Simulation summary

When Ta2Zn3Al intermetallic [R-3m] is calculated with r2SCAN, the G-modulus is 118 GPa and the Young's modulus (Y) is 287 GPa.

We ran r2SCAN on the radium titanium oxide RaTiO3 [P63/mmc] and found that its E_form is -3.20 eV/atom.

When the titanium iron carbide Ti3Fe3C [P4/mmm] is calculated with r2SCAN, the net spin moment is 0.44 μ_B/atom.

We ran PBE on the titanium nickel antimonide Ti4Ni5Sb5 [I-4] and found that its E_form is -0.56 eV/atom.

When LiSi2BO6 [I-42d] is calculated with PBE, the V/N is 10.8 Å³ per atom. In experiments on LiSi2BO6 (P21), the volume is 11.12 Å³/atom (diffraction).

We ran r2SCAN on Sr2Pt2Hg intermetallic [Immm] and found that its density ρ is 10.23 g cm⁻³, its energy above the lowest-energy combination of other phases is 5 meV per atom, its cohesive energy of the solid is 3.90 eV/atom and its D(EF) is 0.45 per eV per atom.

We ran HSE06 on CuCrO4 [Cmcm] and found that its calculated energy band gap is 2.72 eV.

When the protactinium tantalum nitride PaTaN3 [Cmcm] (wavelength: 633, thickness: 10) is calculated with r2SCAN, the CIELAB yellow-blue coordinate b* is -3, the CIELAB chroma is 3, the solar absorptivity of a planar surface is 60 %, the luminous transmittance in daylight (10 nm film) is 40 %, the photon-energy span of the hyperbolic band is 0.50 eV and the polarised reflectance contrast ΔR at 633 nm is 6 points.

When TlCaBr3 [Pnma] is calculated with r²SCAN+rVV10, the density ρ is 5.12 g cm⁻³, the energy above the lowest-energy combination of other phases is 5 meV per atom and the cohesive energy of the solid is 3.58 eV/atom.

When the rubidium osmium oxide Rb2OsO4 [Cmc21] is calculated with r2SCAN, the calculated energy band gap is 1.15 eV.

We ran HSE06 on the sodium rhenium oxide NaReO4 [Cmcm] and found that its calculated energy band gap is 5.91 eV.

When the sodium calcium antimonide Na2CaSb2 [P42/mnm] is calculated with HSE06, the calculated lowest direct bandgap is 0.57 eV.

We ran r²SCAN+rVV10 on the cesium tin iodide Cs3Sn2I9 [P3m1] and found that its net spin moment is 0.00 μ_B/atom.

When RbPO3 [P21/c] is calculated with r²SCAN+rVV10, the G-modulus is 16 GPa and the Young's modulus (Y) is 41 GPa.

We ran r2SCAN on the thorium chromium phosphide ThCrP [P4/nmm] and found that its net spin moment is 0.00 μ_B/atom.

When Cr2O3F [Pmn21] is calculated with r²SCAN+U, the V/N is 10.0 Å³ per atom.